Simulation summary

When Ti$_5$Si$_2$Sb$_2$ in Cmce is calculated with r²SCAN, the unscreened plasma energy of free electrons is 1.83 eV, the least unscreened plasma energy over polarisations is 1.75 eV, the lowest plasmon is 18.09 eV, the sunlight absorbed by an opaque piece is 48 %, the daylight through a 10 nm film is 30 % and the width of hyperbolic range is 0.00 eV.

We ran r²SCAN on Zn$_2$Au in I4/mmm and found that its unscreened plasma energy of free electrons is 8.67 eV, its least unscreened plasma energy over polarisations is 8.45 eV, its lowest plasmon is 11.81 eV, its plasmonic quality −ε1/ε2 at 633 nm is 2.1, its sunlight absorbed by an opaque piece is 21 % and its daylight through a 10 nm film is 34 %.

We ran r²SCAN on Y2TaRu5B2 in P4/mbm and found that its unscreened plasma energy of free electrons is 3.76 eV, its least unscreened plasma energy over polarisations is 3.12 eV, its lowest plasmon is 13.45 eV, its sunlight absorbed by an opaque piece is 46 %, its daylight through a 10 nm film is 22 % and its width of hyperbolic range is 0.00 eV.

When ScAg3Au in Cm is calculated with r²SCAN, the unscreened plasma energy of free electrons is 4.37 eV, the lowest plasmon is 9.17 eV, the plasmonic quality −ε1/ε2 at 633 nm is 0.27, the sunlight absorbed by an opaque piece is 42 %, the daylight through a 10 nm film is 24 % and the width of hyperbolic range is 0.00 eV.

When Au$_2$La$_4$N in Cmce is calculated with r²SCAN, the unscreened plasma energy of free electrons is 2.51 eV, the least unscreened plasma energy over polarisations is 1.30 eV, the lowest plasmon is 11.49 eV, the plasmonic quality −ε1/ε2 at 633 nm is 0.35, the sunlight absorbed by an opaque piece is 45 % and the daylight through a 10 nm film is 40 %.

When AlCu$_6$Li in P$\bar{6}$m2 is calculated with r²SCAN, the unscreened plasma energy of free electrons is 7.06 eV, the least unscreened plasma energy over polarisations is 6.68 eV, the lowest plasmon is 12.31 eV, the plasmonic quality −ε1/ε2 at 633 nm is 1.8, the sunlight absorbed by an opaque piece is 22 % and the daylight through a 10 nm film is 33 %.

When Sn$_2$RuLa in Cmcm is calculated with r²SCAN, the unscreened plasma energy of free electrons is 3.16 eV, the least unscreened plasma energy over polarisations is 2.57 eV, the lowest plasmon is 14.55 eV, the sunlight absorbed by an opaque piece is 48 %, the daylight through a 10 nm film is 24 % and the width of hyperbolic range is 0.00 eV.

We ran r²SCAN on Ti4C2AsSe in P-6m2 and found that its unscreened plasma energy of free electrons is 3.31 eV, its least unscreened plasma energy over polarisations is 2.71 eV, its lowest plasmon is 9.72 eV, its sunlight absorbed by an opaque piece is 48 %, its daylight through a 10 nm film is 33 % and its width of hyperbolic range is 0.00 eV.

When Pd$_2$FeZr$_6$ in P$\bar{6}$2m is calculated with r²SCAN, the unscreened plasma energy of free electrons is 2.84 eV, the least unscreened plasma energy over polarisations is 2.07 eV, the lowest plasmon is 12.32 eV, the plasmonic quality −ε1/ε2 at 633 nm is 0.25, the sunlight absorbed by an opaque piece is 36 % and the daylight through a 10 nm film is 22 %.

When Rh2Sn in Pnma is calculated with r²SCAN, the unscreened plasma energy of free electrons is 2.91 eV, the least unscreened plasma energy over polarisations is 2.56 eV, the lowest plasmon is 20.41 eV, the plasmonic quality −ε1/ε2 at 633 nm is 0.33, the sunlight absorbed by an opaque piece is 39 % and the daylight through a 10 nm film is 24 %.

We ran r²SCAN on Al$_3$AuTa$_2$ in P6$_3$/mmc and found that its unscreened plasma energy of free electrons is 2.64 eV, its least unscreened plasma energy over polarisations is 2.14 eV, its lowest plasmon is 19.79 eV, its sunlight absorbed by an opaque piece is 46 %, its daylight through a 10 nm film is 19 % and its width of hyperbolic range is 0.00 eV.

We ran r²SCAN on Zn$_2$LaP$_2$ in P$\bar{3}$m1 and found that its unscreened plasma energy of free electrons is 3.97 eV, its least unscreened plasma energy over polarisations is 1.55 eV, its lowest plasmon is 14.86 eV, its sunlight absorbed by an opaque piece is 58 %, its daylight through a 10 nm film is 44 % and its width of hyperbolic range is 0.65 eV.

When GaSc$_2$Ge$_2$ in Immm is calculated with r²SCAN, the unscreened plasma energy of free electrons is 4.55 eV, the least unscreened plasma energy over polarisations is 3.13 eV, the lowest plasmon is 15.35 eV, the sunlight absorbed by an opaque piece is 44 %, the daylight through a 10 nm film is 25 % and the width of hyperbolic range is 0.00 eV.

We ran r²SCAN on Sn$_2$Ta$_2$ZrHf in I4mm and found that its unscreened plasma energy of free electrons is 3.74 eV, its least unscreened plasma energy over polarisations is 3.51 eV, its lowest plasmon is 17.93 eV, its sunlight absorbed by an opaque piece is 45 %, its daylight through a 10 nm film is 25 % and its width of hyperbolic range is 0.00 eV.

When PtNi$_2$Ge$_4$ in R$\bar{3}$m is calculated with r²SCAN, the unscreened plasma energy of free electrons is 6.30 eV, the least unscreened plasma energy over polarisations is 4.81 eV, the lowest plasmon is 17.92 eV, the plasmonic quality −ε1/ε2 at 633 nm is 0.07, the sunlight absorbed by an opaque piece is 38 % and the daylight through a 10 nm film is 25 %.

When Ga$_9$Cu$_2$Sr$_3$ in Immm is calculated with r²SCAN, the unscreened plasma energy of free electrons is 3.70 eV, the least unscreened plasma energy over polarisations is 2.97 eV, the lowest plasmon is 12.93 eV, the plasmonic quality −ε1/ε2 at 633 nm is 0.19, the sunlight absorbed by an opaque piece is 36 % and the daylight through a 10 nm film is 18 %.

When alpha-Ti is calculated with r²SCAN, the unscreened plasma energy of free electrons is 3.93 eV, the least unscreened plasma energy over polarisations is 3.87 eV, the lowest plasmon is 6.45 eV, the plasmonic quality −ε1/ε2 at 633 nm is 0.03, the sunlight absorbed by an opaque piece is 40 % and the daylight through a 10 nm film is 16 %. In the lab, Ti (P63/mmc) shows a plasma energy of 2.52 eV (Drude fit by eye to infrared optical constants).

When Rh$_2$Sc$_7$Se$_2$ in Imm2 is calculated with r²SCAN, the unscreened plasma energy of free electrons is 1.50 eV, the least unscreened plasma energy over polarisations is 1.05 eV, the lowest plasmon is 15.49 eV, the plasmonic quality −ε1/ε2 at 633 nm is 0.05, the sunlight absorbed by an opaque piece is 50 % and the daylight through a 10 nm film is 41 %.

When L21 Cu2ZnAl in Fm-3m is calculated with r²SCAN, the unscreened plasma energy of free electrons is 8.54 eV, the lowest plasmon is 1.59 eV, the width of clear window above plasmon is 0.00 eV, the sunlight absorbed by an opaque piece is 29 %, the daylight through a 10 nm film is 15 % and the mean interband ε2 from 800 to 2500 nm is 0.46.

When Sn$_4$Ni$_8$MgSr in I422 is calculated with r²SCAN, the unscreened plasma energy of free electrons is 3.24 eV, the least unscreened plasma energy over polarisations is 2.82 eV, the lowest plasmon is 14.08 eV, the plasmonic quality −ε1/ε2 at 633 nm is 0.17, the sunlight absorbed by an opaque piece is 44 % and the daylight through a 10 nm film is 39 %.

We ran r²SCAN on Ta3W in P2/m and found that its unscreened plasma energy of free electrons is 7.28 eV, its least unscreened plasma energy over polarisations is 6.78 eV, its lowest plasmon is 23.33 eV, its sunlight absorbed by an opaque piece is 35 %, its daylight through a 10 nm film is 27 % and its width of hyperbolic range is 0.00 eV.

We ran r²SCAN on InAu$_3$Ba$_4$ in Pmm2 and found that its unscreened plasma energy of free electrons is 2.91 eV, its least unscreened plasma energy over polarisations is 1.58 eV, its lowest plasmon is 7.26 eV, its plasmonic quality −ε1/ε2 at 633 nm is 0.56, its sunlight absorbed by an opaque piece is 45 % and its daylight through a 10 nm film is 53 %.

We ran r²SCAN on Y2IrCuGa4 in Amm2 and found that its unscreened plasma energy of free electrons is 3.74 eV, its least unscreened plasma energy over polarisations is 2.72 eV, its lowest plasmon is 14.65 eV, its sunlight absorbed by an opaque piece is 46 %, its daylight through a 10 nm film is 24 % and its width of hyperbolic range is 0.00 eV.

When PtIr$_3$Sc$_4$ in P4/mmm is calculated with r²SCAN, the unscreened plasma energy of free electrons is 5.14 eV, the least unscreened plasma energy over polarisations is 3.61 eV, the lowest plasmon is 12.62 eV, the plasmonic quality −ε1/ε2 at 633 nm is 0.75, the sunlight absorbed by an opaque piece is 37 % and the daylight through a 10 nm film is 43 %.